crystal; space group; case; experiment; method; cell volume per atom [Å3/atom]
CoAg; R3̄m; under 12 GPa pressure; -; GGA-PBE; 13.5
Na₆S₂O₈FCl; Fm3̄m; -; volume 14.19 Å³/atom (diffraction); GGA-PBEsol; 14.2